First-principles data

Calculations on the nickel oxide Ni3O4 [Cmmm] ((001) plane strained biaxially by -1.5%) with r2SCAN yield a volume of 9.2 Å³/atom.

Calculations on SrZnTi2N4 [P4mm] with PBEsol yield a volume of 13.2 Å³/atom.

With r2SCAN, we obtain for the molybdenum arsenide MoAs2 [Cmc2_1] a volume of 17.1 Å³/atom. In experiments on MoAs2 (C2), the volume is 16.77 Å³/atom (diffraction).

With PBEsol, we obtain for the rubidium palladium hydride Rb2PdH6 [Fm-3m] ((001) plane strained biaxially by -1%) a volume of 16.6 Å³/atom.